First-principles data

crystal	space group	system	method	remark	result	expt.
ordered Mg0.25Cd0.25Zn0.5O	Pmm2	(100) in-plane biaxial strain of -3%	LDA	-	volume 12.0 Å³/atom	-
cubic rhenium(VI) oxide	Pm-3m	under 10 GPa pressure	AM05	-	volume 12.8 Å³/atom	ReO3 (Pm-3m) at ambient pressure: volume = 13.02 Å³/atom (diffraction)
nickel lithium fluoride (NiLiF3)	Pm-3m	-	GGA-PBEsol	doubtful	volume 11.5 Å³/atom	-
SnGe3HfSiN8	Pm	+1.5% [100] uniaxial strain	LDA	-	theoretical smallest direct gap 1.413 eV	-
zinc metasilicate (ZnSiO3)	Ibam	-	GGA-PBEsol	-	theoretical band gap 3.43 eV	-
B1 thorium(IV) carbide	-	-	r²SCAN	-	bulk modulus 138 GPa	bulk modulus = 109 GPa
ordered In0.5Ga0.5P	P3m1	-	MACE-MPA-0 (machine-learned potential)	without LO-TO splitting	highest zone-center phonon frequency 338 cm-1	In0.5Ga0.5P (alloy, F-43m): highest zone-centre phonon = 372 cm⁻¹ (infrared transmission)
zirconium vanadium hydride (ZrV2H4)	I4_1/a	(110) plane strained biaxially by +3.6%, remaining dimensions unchanged	GGA-PBE	-	mean distance to the nearest neighbour 1.876 Å; shortest distance from H to its first shell of neighbours 1.834 Å; longest distance from H to its first shell of neighbours 2.203 Å	-
ordered Ge1.5Si1.5N4	R3	-	GGA-PBE	-	volume 10.8 Å³/atom	-
MnFeCoNi5	Pmm2	+1% biaxial strain in the (001) plane	GGA-PBEsol	-	net magnetic moment 1.30 μB/atom	-
HfSi5N8	Pm	-	SevenNet-l3i5 (machine-learned potential)	-	lowest optical phonon at the zone centre (negative if imaginary) 54.34 cm⁻¹	-
Sn2Si4C3Ge3	P3m1	+0.8% uniaxial strain along [1-100]	rev-vdW-DF2	-	density of states within about 0.4 eV of the Fermi level 0.174 states/eV per atom; energy relative to the unstrained cell 0.567 meV/atom; uniaxial stress, positive in tension 1.261 GPa	-